- orthorhombic BaSrRhH5 [Imm2], +2.4% [100] uniaxial strain: r2SCAN computed smallest direct gap 0.861 eV
- monoclinic ordered YLiSe0.75S0.25Te [Pm]: DD-PBE0 computed smallest direct gap 2.713 eV
- tetragonal ordered Cd0.8Zn0.2S [I-4m2], under biaxial strain of -2.4% in the (001) plane: HSE06 computed smallest direct gap 2.225 eV, median energy of the optical transitions 7.045 eV
- C4H7BrINS2 [Cc]: r2SCAN+rVV10 computed smallest direct gap 2.847 eV
- monoclinic Mg2SnZnSe4 [C2/m]: evGW0@r2SCAN computed smallest direct gap 2.062 eV
- ilmenite-type MgGeO3 [R-3], -1% uniaxial strain along [0001]: LDA computed smallest direct gap 4.136 eV [experimental value: unstrained MgGeO3 (Pbca): optical gap 5.68 eV (polycrystal, 295 K, diffuse reflectance)]
- tetragonal Ca2B2SiO7 [P-42_1m], +1% [100] uniaxial strain: GLLB-SC computed smallest direct gap 9.886 eV
- RbLi2YCl6 [R-3]: WC computed smallest direct gap 5.327 eV
- trigonal ordered Cd0.625Hg0.375S [P3m1], under biaxial strain of +1.6% in the (11-20) plane: MS1 computed smallest direct gap 0.481 eV
- monoclinic Cd3Se2S [Pm]: HSE06 computed smallest direct gap 1.697 eV
- As3N5 [C2/c], on the lattice of P3N5: HSE06 computed smallest direct gap 4.320 eV
- C6H10Cl4N4Pd [P-1], at 1.5 GPa: HSE06+D3 computed smallest direct gap 3.614 eV
- trigonal Pb5SnS3Te3 [P3m1], ε = +2.4% along [0001], all other strain components zero: B3LYP computed smallest direct gap 1.479 eV
- monoclinic Ba2BiTaO6 [C2/m]: WC computed smallest direct gap 2.522 eV [experimental value: Ba2BiTaO6 (R-3): band gap 3.2 eV (film, 40 nm, optical absorption)]
- BSb [P42/mnm]: LDA computed smallest direct gap 0.764 eV
- tetragonal Al3PAs2 [I-4m2]: HSE06 computed smallest direct gap 2.537 eV, hole mass (harmonic mean over directions) 0.284 m_e